PBE predicts that the gallium aluminum oxide GaAl$_{3}$O$_{6}$ [R3, no. 146] (+1.6% biaxial strain parallel to (0001)) has a hole eff. mass (directional harmonic avg.) of 2.019 m_0, a total energy per atom referenced to zero strain of 6.957 meV atom⁻¹ and a direction-averaged in-plane stress σ$_{ip}$ (positive for tension) of 7.853 GPa.

PBE predicts that LiGeNbO$_{5}$ [Pnma, no. 62] (uniaxial strain ε = -0.5% along [100]) (remark: doubtful) has a hole eff. mass (directional harmonic avg.) of 2.563 m_0.

AM05 gives the aluminum scandium indium nitride Al$_{2}$ScInN$_{4}$ [P2/m, no. 10] (remark: doubtful) a hole eff. mass (directional harmonic avg.) of 0.551 m_0.

GLLB-SC gives K2SeBr6 [Fm-3m] (remark: doubtful) a hole eff. mass (directional harmonic avg.) of 1.878 m_0.

PBE gives B$_{5}$P$_{4}$Sb [Imm2, no. 44] a hole eff. mass (directional harmonic avg.) of 0.353 m_0.

PBE predicts that the indium aluminum nitride InAlN$_{2}$ [P$\bar{6}$m2, no. 187] (at a pressure of 4 GPa) has a hole eff. mass (directional harmonic avg.) of 0.604 m_0.

LDA predicts that Bi3SbS3Te3 [R3m] (+1% uniaxial strain along [1-100]) (remark: doubtful) has a hole eff. mass (directional harmonic avg.) of 0.197 m_0.

PBEsol predicts that tin carbide [P6$_{3}$mc, no. 186] has a hole eff. mass (directional harmonic avg.) of 0.209 m_0.

PBEsol gives WZ indium(III) phosphide (-2% biaxial strain parallel to (11$\bar{2}$0)) a hole eff. mass (directional harmonic avg.) of 0.161 m_0, a total energy per atom referenced to zero strain of 8.246 meV atom⁻¹ and a direction-averaged in-plane stress σ$_{ip}$ (positive for tension) of -2.503 GPa. Measurements on InP (P63mc) find a hole mass of 0.25 m_e (nanostructure, in the basal plane, magneto-photoluminescence up to 29 T).

MS2 gives the calcium aluminum hafnium oxide CaAl$_{2}$HfO$_{6}$ [P4/mmm, no. 123] a hole eff. mass (directional harmonic avg.) of 0.814 m_0.

PBE+D3(BJ) gives the indium aluminum nitride InAl$_{3}$N$_{4}$ [P3m1, no. 156] (at a pressure of 10 GPa) a hole eff. mass (directional harmonic avg.) of 0.755 m_0.

PBEsol+D3 gives CdMg3O4 [P3m1] a hole eff. mass (directional harmonic avg.) of 1.129 m_0.

PBE+D3(BJ) gives Ga$_{4}$TeSe$_{2}$S [P3m1, no. 156] a hole eff. mass (directional harmonic avg.) of 0.261 m_0.

LAK predicts that quartz-type germania (+3% biaxial (0001) strain at constant perpendicular cell length) (remark: doubtful) has a hole eff. mass (directional harmonic avg.) of 4.093 m_0.

r2SCAN predicts that HfZrTi2O8 [Amm2] (remark: doubtful) has a hole eff. mass (directional harmonic avg.) of 1.211 m_0.

r2SCAN gives 6H-zinc(II) selenide (uniaxial strain ε = +3% along [1$\bar{1}$00]) a hole eff. mass (directional harmonic avg.) of 0.297 m_0. In experiments on unstrained ZnSe (zincblende, F-43m), the hole mass is 0.6 m_e.